| formula | space group | case | method | remark | result | observed |
|---|---|---|---|---|---|---|
| cubic NiGdSb | - | cobalt-on-nickel substitution, substitution level 1/8 | PBEsol | doubtful | total spin moment ms of the cell 56.78 Bohr magnetons; highest spin magnetic moment among all atomic sites 6.819 Bohr magnetons | - |
| PdCuTa10 | P-1 | - | EAM (force field) | - | vt (polycrystal) 1.936 km/s; ΘD (elastic) 249.2 K | - |
| AlPtRuMo5 | Pmm2 | nickel-on-platinum substitution, substitution level 1/4 | HSE06 | - | D(E) averaged from about 0.4 eV below to about 0.4 eV above EF 0.454 states/eV per atom | - |
| cubic antiperovskite SnCa3O | - | sulfur-on-tin substitution, substitution level 1/7 | r2SCAN | - | calculated largest energy gap near the Fermi level 0.369 eV; calculated energy of the lowest unoccupied state relative to the highest occupied state 0.000 eV | - |
| TaZr2HfS8 | C2/m | bismuth-on-sulfur substitution (site 3 of 4), substitution level 1/16 | SG4 | - | D(E) averaged from about 0.4 eV below to about 0.4 eV above EF 0.389 states/eV per atom | - |
| NiPdFe2 | I4/mmm | (100) slab, 9.0 Å thin film | HSE06 | doubtful: the cells may be in different spin or electronic states, so their differences needn't come from the stated change | net magnetic moment μ 1.89 Bohr magnetons per atom | - |
| Al2CuNiCo | P3m1 | - | HSE06 | doubtful: it includes the strain energy of another functional's geometry | E_f -0.14 eV atom⁻¹ | - |
| Ga3In2AsSb4 | R3m | (11-20) slab, 8.8 Å thin film | SOGGA | - | ionization potential 4.59 eV | - |
| laitakarite (Bi4Se3) | - | chlorine-on-selenium substitution (3-fold site), substitution level 1/12 | optB88-vdW | doubtful: it includes the strain energy of another functional's geometry | substitution energy -0.35 eV | - |
| Cd4SiGeSe8 | Amm2 | - | GLLB-SC | - | calculated Eg 2.56 eV | - |
| Ga3RhSc2 | P63/mmc | - | PBEsol | - | D(E) averaged from about 0.4 eV below to about 0.4 eV above EF 0.657 states/eV per atom; Voigt–Reuss–Hill shear modulus 79.98 GPa; E_Hill 197.1 GPa; single-crystal elastic constant C11 203.0 GPa; single-crystal elastic constant C12 69.62 GPa; single-crystal elastic constant C13 78.01 GPa | - |
| iron(III) arsenate (FeAsO4) | P-1 | cobalt-on-iron substitution, substitution level 1/10 | HSE06 | - | a-axis lattice constant 5.417 Å; b 5.500 Å; cell length c 6.538 Å; ⟨d⟩ from the doped site to its 5 NNs 1.934 Å; ΔV/V (per-atom volumes) -0.388 % | - |
| CsAuH3 | I4/mmm | (100) surface, 6.2 Å film | HSE06 | - | surface formation energy 0.12 J/m^2 | - |
| Ti2Ta5 | I4/mmm | neutral C interstitial, 35-atom cell | r2SCAN+D3(BJ) | - | D(E) averaged from about 0.4 eV below to about 0.4 eV above EF 1.284 states/eV per atom | - |
| Zr6N6TeS2 | P-31m | - | PBEsol | - | incompressibility 160 GPa | - |
| δ-Ni2Al3 | - | - | HSE06 | - | D(E) averaged from about 0.2 eV below to about 0.2 eV above EF 0.202 states/eV per atom | - |
| SnIn2Ag8 | C2/m | (110) slab, 8.1 Å thin film | r2SCAN | - | D(E) averaged from about 0.2 eV below to about 0.2 eV above EF 0.317 states/eV per atom | - |
| CoSb2O3Br2 | - | lead-on-antimony substitution in a sheet, 25% Pb doping | vdW-DF2 | not the ground state | calculated energy of the lowest unoccupied state relative to the highest occupied state 0.000 eV | - |
| Sr2MnGe2O7 | P-421m | neutral O vacancy (site 1 of 3), 48-atom cell | HSE06 | - | calculated largest energy gap near the Fermi level 3.533 eV; calculated energy of the lowest unoccupied state relative to the highest occupied state 3.533 eV; total spin moment ms of the cell 20 Bohr magnetons; highest spin magnetic moment among all atomic sites 4.265 Bohr magnetons | undoped Sr2MnGe2O7 (P-421m): band gap 3.5 eV (powder, diffuse reflectance) |
| L12 Pd3Fe | - | aluminum-on-iron substitution, 12.5% Al doping | PBEsol+DMFT | - | largest persistent d-electron local moment in the paramagnet 2.994 Bohr magnetons; maximum equal-time d-shell moment 3.108 Bohr magnetons | - |
| ordered Si0.5Ge0.25Sn0.25 | R-3m | antimony-on-silicon substitution (next to 3 Ge and 1 Sn), substitution level 1/16 | r2SCAN+rVV10 | - | substitution energy 0.53 eV | - |
| double perovskite ZrLa2MgO6 | - | (010) slab, 11.5 Å thin film | WC | - | ionization potential 5.40 eV | - |
| Na2FrSbS4 | I-42m | silicon-on-antimony substitution, substitution level 1/4 | r2SCAN | - | substitution energy -0.58 eV | - |
| Sn4NiPd | P4/mmm | (101) slab, 3.7 Å thin film | r2SCAN | - | mean nearest-neighbor separation 2.662 Å; slab thickness between the outermost nuclei 1.745 Å; smallest interatomic separation 2.617 Å | - |
| BiY2O2 | I4/mmm | tantalum-on-bismuth substitution, substitution level 1/5 | r2SCAN+SOC | - | D(E) averaged from about 0.4 eV below to about 0.4 eV above EF 0.341 states/eV per atom | - |
| La5CoAu2 | Pbam | (010) surface, 6.2 Å film | r2SCAN+rVV10 | - | calculated Eg 0.00 eV | - |
| ZnBeS2 | I-42d | - | PBEsol | - | volume 16.5 A^3/atom | - |
| stannous sulfide (SnS) | P21/m | - | LDA | - | volume 22.8 A^3/atom | SnS (Pnma): volume 24.19 Å³/atom (diffraction) |
| NbTaTi2Te2 | P4mm | - | TM | - | calculated Eg 0.00 eV | - |
| rubidium silver bismuth chloride (Rb2AgBiCl6) | I4/m | (100) slab, 14.6 Å thin film | HSE06 | - | E_vac − E_CBM 3.39 eV | - |
| SnSb2Te4 | R-3m | arsenic-on-tin substitution, substitution level 1/4 | r2SCAN+rVV10 | - | calculated energy of the lowest unoccupied state relative to the highest occupied state 0.000 eV | - |
| Bi2Hg13Se9Te6 | P1 | near configuration | r2SCAN | doubtful | energy of the pair relative to the two isolated defects -0.586 eV | - |